Calculated properties

Task: estimate the PW91 result for ordered In0.4Al0.6Sb (space group R3m, no. 160).
Answer: volume 32.6 A^3/atom

Q: What does r2SCAN+rVV10 give for orthorhombic palladium diselenide (space group Pbca, no. 61)?
A: The volume is 19.9 A^3/atom.
In the lab, it shows a volume of 21.20 Å³/atom (diffraction).